{"compound": "HfMn8Al3", "space_group": "P3m1", "system": "Sn substituting for Al (next to 3 Al, 1 Hf and 12 Mn), 1 in 9", "method": "DFT-r2SCAN", "remark": "doubtful: the cells may be in different spin or electronic states, so their differences needn't come from the stated change", "near-Fermi-level density of states (DOS, window half-width ≈ 0.4 eV) [states/eV per atom]": 0.850, "degree of spin polarisation around E_F [%]": -3.81, "total spin magnetic moment of the cell [μB]": 24.16, "largest atomic spin magnetic moment [μB]": 2.942}
{"compound": "ordered Hg0.5Zn0.5S", "space_group": "Cm, no. 8", "method": "DFT-r2SCAN", "formation energy [eV/atom]": -0.60}
{"compound": "In2AlGa3Zn2", "space_group": "C2/m, no. 12", "method": "DFT-r2SCAN", "V/N [A^3/atom]": 18.8}
{"compound": "W3Nb4C3N4", "space_group": "P3m1, no. 156", "system": "substitutional arsenic impurity at the nitrogen site (As_{N}) (site 4 of 4), 8.33% As", "method": "DFT-r2SCAN", "near-Fermi-level density of states (DOS, window half-width ≈ 0.4 eV) [states/eV per atom]": 0.192}
{"compound": "ordered CdSe0.5Te0.5", "space_group": "Pmn21, no. 31", "system": "(100)-oriented surface, 8.9 Å film", "method": "PET-MAD-S 1.6 (machine-learned potential)", "surface energy per unit area [J/m^2]": 0.30}
{"compound": "GeTe", "space_group": "P4/m, no. 83", "method": "DFT-r2SCAN", "V/N [A^3/atom]": 32.6, "expt.": "GeTe (Fm-3m): volume 27.27 Å³/atom (diffraction)"}
{"compound": "Sn6MgCa", "space_group": "P4/mmm, no. 123", "system": "substitutional tantalum impurity at the calcium site (Ta_{Ca}), 1 in 4", "method": "HISS", "near-Fermi-level density of states (DOS, window half-width ≈ 0.4 eV) [states/eV per atom]": 0.378}
{"compound": "Sn3Au3Sr", "space_group": "Pmmn, no. 59", "system": "(001)-oriented surface, 9.5 Å film", "method": "HSEsol", "remark": "doubtful: it includes the strain energy of another functional's geometry", "surface energy per unit area [J/m^2]": 0.62}
{"compound": "ordered Hf2.5Ti1.5Ru", "space_group": "P1, no. 1", "method": "WC", "remark": "doubtful: it includes the strain energy of another functional's geometry", "formation energy [eV/atom]": -0.27}
{"compound": "In2RhS4", "space_group": "Imma, no. 74", "method": "r²SCAN+SOC", "near-Fermi-level density of states (DOS, window half-width ≈ 0.4 eV) [states/eV per atom]": 0.253}
{"compound": "Mg3Pd", "space_group": "P63/mmc", "system": "(11-20) surface, 9.2 Å film", "method": "DFT-r2SCAN", "theoretical E_gap [eV]": 0.00}
{"compound": "hexagonal GaTe", "space_group": "P63/mmc", "system": "Co substituting for Te, 1 in 16", "method": "DFT-PBEsol", "total spin magnetic moment of the cell [μB]": 1, "largest atomic spin magnetic moment [μB]": 1.490}